DFT results

Within hybrid DFT (HSE06), VH4O2I2 in C2/m is found to have a largest spin moment on one atom of 2.218 μB.
LiBeAs in P63mc was studied in MACE-MPA-0 (machine-learned potential), where its volume equals 13.9 Å³ per atom. In the lab, LiBeAs (P4/nmm) shows a volume of 14.57 Å³/atom (diffraction).
Within DFT (r2SCAN), the neutral O interstitial in Cu5 Pd3 in #65 (Pd-rich limit, 32-atom supercell) is found to have a formation energy of 0.08 eV.
Within r2SCAN+SOC, the (110) surface of Ti2MoPd in Fm-3m (6.6 Å film) is found to have a surface energy of 2.38 J/m².
Within DFT (LDA), a neutral W-on-Nb antisite in Ge1 Nb1 Si3 W1 in #99 (24 atoms per supercell) is found to have a density of states within about 0.4 eV of the Fermi level of 0.256 states/eV per atom.
Within HSE12, a 2D form of In1 S3 Si1 is found to have a calculated widest gap near the Fermi level of 2.735 eV and a calculated gap between filled and empty levels of 2.735 eV.
Within DFT (r2SCAN), Bi3 Ga1 In2 in #10 (remark: doubtful) is found to have an energy of mixing from InBi and GaBi in the P4/mmm structure of 6.896 meV/atom.
Within DFT (r2SCAN), the (11-20) surface of Mg2Zn3SSe4 in R3m (4.0 Å film) is found to have an electron affinity of 3.23 eV.
Within DFT (PBEsol), Al2 Cu4 Sc1 Ti1 in #141 is found to have a formation energy of -0.39 eV per atom.
Si substituting for N in InGaNSb in Pmn21 (1 in 8) was studied in r2SCAN-L (remark: doubtful: it includes the strain energy of another functional's geometry), where its substitution energy equals 0.15 eV.
A neutral missing Gd atom (site 2 of 4) in Gd2 Ge2 O7 in #1 (44 atoms per supercell) was studied in DFT (r2SCAN), where its net spin moment of the cell equals 50 μB and its largest spin moment on one atom equals 6.756 μB.
Within DFT (r2SCAN), the (10-11) Cd2 Eu1 Sb2 surface in #164 (10.7 Å thin film) is found to have an electron affinity of 3.42 eV.
A substitutional S impurity at the Br site (next to 2 Ca) in Br4 Ca1 Rb2 in #12 (site fraction 1/20) was studied in BEEF-vdW, where its net spin moment of the cell equals 1.01 μB and its largest spin moment on one atom equals 0.503 μB.
A substitutional Zr impurity at the Ti site in Nb3 Ti1 in #123 (site fraction 1/8) was studied in MACE-MPA-0 (machine-learned potential), where its substitution energy equals 0.25 eV.
Within PET-OMat-S (machine-learned potential), a neutral Si-on-Ge antisite (site 3 of 5) in Sn2Ge5Si in Pmm2 (32-atom cell, from the pure elements) is found to have a formation energy of 0.15 eV.
Within hybrid DFT (HSE06), a substitutional O impurity at the N site (site 3 of 6) in Hf2 N3 Zr2 in #8 (site fraction 1/18) (remark: doubtful: this method may have relaxed the cell to another structure than the given one) is found to have a density of states within about 0.4 eV of the Fermi level of 0.341 states/eV per atom.
the (100) Ca1 Cu1 Mg1 surface in #129 (4.2 Å thin film) was studied in SG4, where its work function equals 2.68 eV.
Within hybrid DFT (HSE06), the (11-20) Au1 C2 Si1 Ta4 surface in #187 (7.9 Å thin film) is found to have a density of states within about 0.2 eV of the Fermi level of 0.255 states/eV per atom.
the (100) Al1 Cu2 Se2 Te1 surface in #36 (5.9 Å thin film) was studied in DFT (r2SCAN), where its surface energy equals 0.35 J/m².
A neutral Cd vacancy in CsCdBr3 in P63/mmc (30-atom cell) was studied in PBE0-1/3, where its calculated widest gap near the Fermi level equals 4.245 eV, its net spin moment of the cell equals 2 μB and its largest spin moment on one atom equals 0.189 μB. As measured, undoped CsCdBr3 (P63/mmc) has an optical gap of 4.1 eV (experimental value quoted from earlier work).
Within HSE12, the (001) Hf1 In6 Ti5 surface in #71 (19.0 Å thin film) is found to have a calculated band gap of 0.00 eV.
Within DFT (PBEsol), the neutral N interstitial in Au3 Cu2 In3 Pd1 in #189 (27 atoms per supercell) is found to have a density of states within about 0.4 eV of the Fermi level of 0.322 states/eV per atom.
Within DFT (PBEsol), the (110) Se1 Te1 U1 surface in #62 (3.7 Å thin film) is found to have an ionization energy of 4.75 eV.
Within r2SCAN-L, a neutral Ti-on-Nb antisite in Al3 Nb1 Ti2 in #65 (supercell size: 36 atoms, reference: pure elements) (remark: doubtful: it includes the strain energy of another functional's geometry) is found to have a formation energy of -0.11 eV.